Calculated properties

1. Ca7Y5Os4O24 (P1), neutral O-site vacancy (V_O): DFT (r2SCAN) total magnetic moment change ΔM upon vacancy formation 0.11 μ_B
2. TlInTeO6 (10-11) (P321): r2SCAN+rVV10 (remark: may be polar) specific surface energy 1.3 J m-2
3. AcBiO2Te (I4mm): hybrid DFT (HSE06) calculated energy band gap 1.3 eV
4. FeO (iron monoxide) (I4/mmm): r2SCAN+U+rVV10 shear modulus 52 GPa, elastic modulus 141 GPa; vs expt.: FeO (wüstite, Fm-3m): shear modulus = 47 GPa (298 K, polycrystalline average)
5. Cd30SnSe21S11 (111) (Cm): r2SCAN+rVV10 (remark: may be polar) specific surface energy 0.5 J m-2
6. YRh3O6 (10-1) (C2/m): DFT (r2SCAN) specific surface energy 1.4 J m-2
7. Ni9SiTe2 (001) (P4mm), slab: large: BEEF-vdW, on RPBE's structures H adsorption energy (BEEF-vdW) 0.09 eV, CO adsorption energy (BEEF-vdW) -0.06 eV, BEEF-vdW adsorption energy difference E_ads(H) − E_ads(CO) 0.15 eV
8. ZnGeN2 (zinc germanium dinitride) (I-42d), (102) surface: DFT (r2SCAN) specific surface energy 2.0 J m-2
9. Ga5O6N (10-10) (P63mc): r2SCAN+rVV10 (remark: may be polar) specific surface energy 2.1 J m-2
10. CaMgTe2 (R-3m): r2SCAN+rVV10 shear modulus 28 GPa, elastic modulus 71 GPa
11. AcCuAs2 (Imm2): r2SCAN+rVV10 total magnetic moment per atom 0.0 μB/atom
12. SrIrIn4 (Pmma): DFT (r2SCAN) bulk elastic modulus 66 GPa
13. Mg6V2O9 (R-3): DFT (r2SCAN) shear modulus 119 GPa, elastic modulus 285 GPa
14. Sr3TaO6 (P21/c): DFT (r2SCAN) shear modulus 46 GPa, elastic modulus 120 GPa
15. SnO (tin(II) oxide) (P4/ncc), (001) surface: r2SCAN+rVV10 ionisation energy I at the semilocal level 4.30 eV, semilocal electron affinity χ = E_vac − EC 3.29 eV; vs expt.: SnO (P4/nmm): ionisation energy = 4.65 eV (film, p-type, measured in air, photoelectron spectroscopy in air), electron affinity = 3.8 eV (printed film about 4 nm thick, UPS)
16. K2BiPaO6 (Fm-3m): PET-MAD, harmonic, on a structure that the potential relaxed and DFT didn't frequency of the softest zone-centre optic mode with a machine-learning interatomic potential (negative when imaginary) 38 1/cm, ML-potential frequency of the top Gamma-point phonon excluding the LO shift 718 1/cm, phonon ω_min over cell-doubling q (ML potential, < 0 if imaginary) 49 1/cm, wavenumber of the largest imaginary mode from a machine-learned force field (written as negative, 0 if absent) 0 1/cm, maximum phonon frequency (machine-learning potential) 761 1/cm, first moment of the normalised phonon DOS from a machine-learned potential 268 1/cm
17. LiGaS2 (Pna21): DFT (r2SCAN) splitting between the lowest and next conduction bands at the conduction band minimum 0.50 eV, closest approach in energy of the top valence band to the next lower band around the VBM 0.02 eV, hole effective mass in the lightest direction 0.63 m_0, effective hole mass mh* along the direction of largest mass 2.17 m_0, depth of the highest opposite-spin valence state below the valence band maximum 0.00 eV, energy separation between the highest and second-highest valence bands at the VBM k-point 0.07 eV
18. MoAlSi (001) (C2): DFT (r2SCAN) work function 4.1 eV
19. CdTe (Pm-3n): r2SCAN+rVV10 formation energy -0.4 eV/atom; vs expt.: CdTe (ZnS type, F-43m): formation enthalpy = -24.33 kcal/mol (298 K)
20. Gd3MgHO5 (Cmc21): hybrid DFT (HSE06) calculated energy band gap 5.0 eV
21. BaVO2(PO4) (P21/c): DFT (r2SCAN) mean atomic volume 14 Å^3/atom; vs expt.: volume = 13.70 Å³/atom (diffraction)
22. ZnSiAs2 (zinc silicon diarsenide) (P-42c): DFT (r2SCAN) mean atomic volume 21 Å^3/atom
23. Bi8Ge3O18 (Cc), element: O, temperature: 1200, vacancies: 2: PET-MAD corrected by r2SCAN, by classical dynamics (remark: from a line fitted to a curved Arrhenius plot) O diffusion activation energy Ea (2% of O sites vacant, MD with a DFT-corrected MLIP) 0.57 eV
24. Dy2MgSiO6 (P21/c): DFT (r2SCAN) density 7.64 g cm⁻³
25. CsHf2N3 (R-3m): DFT (r2SCAN) shear modulus 48 GPa, elastic modulus 130 GPa
26. ScGeSe (P4/nmm): r2SCAN+rVV10 bulk elastic modulus 87 GPa
27. LaAlN2 (Pmmn): r2SCAN+rVV10 total magnetic moment per atom 0.0 μB/atom
28. ordered NbPtIn0.75Ga0.25 (110) (P-43m): DFT (PBEsol) specific surface energy 2.1 J m-2
29. TaVO5 (Cmcm): hybrid DFT (HSE06) calculated energy band gap 3.7 eV
30. Hg10GeTcSe4S8 (011) (P1): r2SCAN+rVV10 specific surface energy 0.3 J m-2
31. Ho5Os4Ge10 (P4/mbm): DFT (r2SCAN) (remark: 4f moments left out) total magnetic moment per atom 0.0 μB/atom
32. ordered AlSb0.5As0.5 (Pmm2): r2SCAN+rVV10 total magnetic moment per atom 0.0 μB/atom